Computed values

Compound & Space group & Case & Method & Result & experiment \\
\hline
HfSnTe4 & I-4 & +2.4% biaxial strain in the (001) plane & PBE & electron effective mass 0.62 m_e & - \\
GaS & F-43m & - & vdW-DF-cx & volume 25.7 Å³/atom & GaS (P63/mmc): volume = 21.57 Å³/atom (diffraction) \\
rhombohedral NaLiBi$_{2}$O$_{6}$ & R3 & - & rSCAN & calculated band gap 0.94 eV & - \\
beta-Cu$_{2}$P$_{2}$O$_{7}$ & C2/m & under 12 GPa pressure & PBEsol & magnetic moment 0.18 μB/atom & - \\